First-principles data

According to HSEsol, CaPb4S5(001) in Immm (10.4 Å film) (remark: doubtful: it includes the strain energy of another functional's geometry) has a γ_surf of 0.63 J/m^2. At the SevenNet-0 (machine-learned potential) level, H substituting for O (4-fold site) in HfO2 in Pca21 (1 in 16) shows a substitution energy of 5.42 eV. At the DFT-HSE06 level, the (110) surface of PtAu3 in Pmmm (4.6 Å film) shows a DOS near E_F (about ±0.2 eV) of 0.322 states/eV per atom. At the DFT-PBEsol level, ZnO in Pbca shows a cell volume per atom of 12.3 Å³ per atom. As measured, ZnO (P63mc) has a volume of 11.90 Å³/atom (298 K, diffraction). According to DFT-r2SCAN, V substituting for Si in stannite Cu2ZnSiTe4 in I-42m (1 in 4) (remark: doubtful: the moment doesn't fit the electron count, so bands are partly filled on this k-mesh) has a total spin magnetic moment of the cell of 1.755 Bohr magnetons and a largest atomic spin magnetic moment of 2.030 Bohr magnetons. According to DFT-PBEsol, Sr_In in rh-In2O3 (1 in 16) has a total spin magnetic moment of the cell of 1 Bohr magnetons and a largest atomic spin magnetic moment of 0.111 Bohr magnetons. At the DFT-PBEsol level, Na_Ga (site 2 of 2) in monoclinic Ga2S3 in Cc (1 in 12) shows a substitution energy of 0.83 eV. According to DFT-r2SCAN, TiZn3(0001) in P6_3/mmc (4.3 Å film) has an electron work function of 4.48 eV. According to DFT-PBEsol, Ta5Mo2(001) in I4/mmm (11.4 Å film) has an electron work function of 4.16 eV. According to r2SCAN+D3(BJ), an isolated sheet of VTe2H in R3m (3 layers) has a cleaving energy of 0.48 J/m^2. At the DFT-PBEsol level, Sn substituting for Al (site 2 of 2) in D022 VAl3 in I4/mmm (1 in 27) shows a substitution energy of 0.98 eV. According to SG4, Mo3Sb in Pm-3n has a cell volume per atom of 16.2 Å³ per atom.